Compound  Space group  Case  Functional  Remark  Result  lab value
BaGe7N10  Pc  -  an optimally tuned hybrid (PBE-based, with a spin-orbit correction)  -  calculated Eg,dir − Eg,fund (OT hybrid functional) 0.10 eV  -
BaCu2O2  No. 141  -  r²SCAN+rVV10  -  ρ_calc 6.08 g/cm³; energy relative to competing phases 7 meV/atom; E_coh per atom 4.76 eV/atom  -
Sr7CoTi6Ir2O24  No. 1  -  HSE  -  calculated energy band gap 1.10 eV  -
In2TiO5  Pnma  -  r²SCAN+rVV10  -  modulus of rigidity (G) 82 GPa; E 216 GPa  -
A15 Mo3Sn  -  -  r²SCAN  -  ρ_calc 10.20 g/cm³; energy relative to competing phases 55 meV/atom; E_coh per atom 4.96 eV/atom; total DOS at the Fermi energy 0.56 per eV per atom  -
SrAg9Ga2  No. 141  -  r²SCAN  -  modulus of rigidity (G) 18 GPa; E 51 GPa  -
CaNiIn4  No. 63  (010) facet, NSP calculation  r²SCAN+rVV10  -  WF 4.14 eV  -
cubic AlSb  -  pH: 7  a Pourbaix diagram (r²SCAN+D3, with tabulated energies of ions and oxides)  -  energy above the Pourbaix hull at pH = 7 and E = 1.23 V 6.35 eV/atom; fraction of non-O, non-H atoms dissolved or released as gas at pH 7 and 1.23 V 0.00 %; volume ratio of oxygen-containing solid products to the parent phase at pH 7 and 1.23 V 1.0  -
CdSn2O5  No. 63  -  HSE  -  mean atomic volume 14.0 Å^3/atom  -
spinel MnFe2O4  Fd-3m  -  HSE  -  formation energy from the elements -1.85 eV/atom  formation enthalpy -1226 kJ/mol (cubic, 298 K)
CeSn3  No. 221  (111) facet  r²SCAN  on (111), O next to Ce, H to Ce and Sn  r2SCAN activation energy for dissociation of adsorbed H2O 0.88 eV; r2SCAN H2O(g) dissociative chemisorption barrier 0.02 eV; r2SCAN final-state (FS) energy of H2O split into neighbouring adsorbates -0.69 eV; transition-state (TS) energy for H2O splitting at the r2SCAN level 0.022 eV  -
Ag2ZnGeSeS3  No. 8  -  r²SCAN+rVV10, without spin-orbit coupling, at 300 K  -  electron effective mass for density of states calculations 0.16 m₀; hole density-of-states effective mass 2.04 m₀  -